Computed values

Within PBEsol, AuSb3O6 [P2/m] (remark: doubtful) is found to have an orientationally averaged electronic relative permittivity ε<sub>r</sub>,∞ of 7.454 and a n<sub>∞</sub> (orientational average) of 2.730. Within PBEsol, CuBaTeF [P4/nmm] (remark: doubtful) is found to have an orientationally averaged electronic relative permittivity ε<sub>r</sub>,∞ of 7.276 and a n<sub>∞</sub> (orientational average) of 2.697. rutile GeO<sub>2</sub> was studied in LDA, where its orientationally averaged electronic relative permittivity ε<sub>r</sub>,∞ equals 4.433 and its n<sub>∞</sub> (orientational average) equals 2.106. In experiments on GeO2 (P42/mnm), the electronic permittivity is 4.4 (along c) and the refractive index is 2.05 (tetragonal, rutile). Within SOGGA, Ga2AlB3N6 [P-62m] is found to have an orientationally averaged electronic relative permittivity ε<sub>r</sub>,∞ of 4.353 and a n<sub>∞</sub> (orientational average) of 2.086.